Simulation summary

MACE-MPA-0 (machine-learned potential) run on ordered Hf0.75Ti0.25O2 [No. 123] finished: V/N = 10.5 Å³ per atom
r²SCAN+D3(BJ) run on Hg3Cu6As4S12 [No. 146], -3% axial strain in the [0001] direction finished: V/N = 19.8 Å³ per atom [measured: unstrained Hg3Cu6As4S12 (R3): volume = 20.31 Å³/atom (diffraction)]
LDA run on SnCu2Ag [No. 6], -1.6% axial strain in the [010] direction finished: V/N = 14.8 Å³ per atom
revPBE run on YTe [P63/mmc] finished: formation enthalpy = -1.32 eV per atom
rev-vdW-DF2 run on Ge2Ga2Te5 [No. 160], under biaxial strain of -0.75% in the (0001) plane (remark: doubtful: the result may have an error that comes from the set-up or the analysis) finished: longest Ge–X distance (X = first-shell neighbor) = 3.117 Å
PBE run on NaHSeO4 [P21/c], -1.2% uniaxial strain along [001] finished: calculated electronic band gap = 3.57 eV
LDA run on GeSi6C7 [R3m] finished: DOS within ~0.4 eV of EF = 0.205 states/eV per atom
LAK run on orthorhombic LaYO3 [Pnma], started as Pna21 (remark: doubtful: it includes the strain energy of another functional's geometry) finished: ΔE (vs. Cm phase) = -37.31 meV atom⁻¹
r2SCAN run on AlCo2Ti [No. 123], -3% axial strain in the [001] direction finished: total magnetic moment per atom = 0.26 Bohr magnetons per atom [measured: unstrained AlCo2Ti (Fm-3m): saturation moment per atom = 0.177 μB (at 4.2 or 5 K)]
PBE+D3(BJ) run on AlB3N4 [Imm2] (remark: doubtful) finished: b-axis lattice constant = 12.56 Å
PBEsol run on Co3RuGe2Si2 [No. 8], (001) biaxial strain, ε∥ = -3%, ε⊥ = 0 finished: average nearest-neighbour interatomic distance = 2.291 Å, minimum first-shell coordination distance d_min of Ge = 2.278 Å, longest Ge–X distance (X = first-shell neighbor) = 2.854 Å
PBE run on ordered AlP0.6As0.4 [No. 119] finished: formation enthalpy = -0.57 eV per atom
PBE run on Ge2SSe [Pmmn] finished: density = 4.718 g cm⁻³, average nearest-neighbour interatomic distance = 2.569 Å, a = 3.859 Å, b-axis lattice constant = 5.630 Å, c lattice constant = 8.303 Å, ⟨dNN⟩ (Ge site, 6-fold coordination) = 2.837 Å
PBEsol run on zinc blende Si0.5Ge0.5 (remark: without LO-TO splitting) finished: highest Γ-point phonon frequency = 406 cm⁻¹ [measured: Si0.5Ge0.5 (diamond-type random alloy, Fd-3m): highest zone-centre phonon = 490 cm⁻¹ (film, 300 K, Raman scattering)]
AM05 run on ordered Zr0.5Ti0.5O2 [No. 119], under biaxial strain of +1.5% in the (001) plane finished: V/N = 13.0 Å³ per atom
LDA run on InB3N4 [Imm2], at 3 GPa finished: DOS within ~0.2 eV of EF = 0.064 states/eV per atom
Stillinger-Weber (force field) run on MoS2, atomically thin sheet finished: lowest ω_opt(Γ) (< 0 if imaginary) = 269.6 cm⁻¹
PBE run on Co7Ta3W3 [No. 160] finished: DOS within ~0.4 eV of EF = 1.139 states/eV per atom
PET-OMat-S+D3(BJ) (machine-learned potential) run on ordered GaSe0.5S0.5 [No. 187], ordered, space group P-6m2, 0% unlike pairs finished: V/N = 22.9 Å³ per atom
rVV10 run on Ga2Bi2As3Br3, atomically thin sheet finished: average nearest-neighbour interatomic distance = 2.586 Å, vertical height h between the lowest and highest atoms = 7.995 Å, a = 4.065 Å, b-axis lattice constant = 6.907 Å, ⟨dNN⟩ (Ga site, 6-fold coordination) = 2.862 Å
PBEsol run on ordered In0.5Al1.5O3 [No. 8], under biaxial strain of -0.8% in the (001) plane finished: strain energy per atom = 0.829 meV atom⁻¹, average in-plane normal stress (+ tensile, − compressive) = -1.607 GPa
SCAN run on AlIn2P2Sb [No. 44] finished: CBM effective mass = 0.09 m_e
PBE run on ZrMoN2 [P-3m1], +1.5% biaxial strain in the (11-20) plane, other dimensions held finished: average nearest-neighbour interatomic distance = 2.248 Å, minimum first-shell coordination distance d_min of Mo = 2.220 Å, longest Mo–X distance (X = first-shell neighbor) = 2.224 Å
PBE+U run on Fe2Y2Sr4O9 [No. 69] finished: V/N = 17.3 Å³ per atom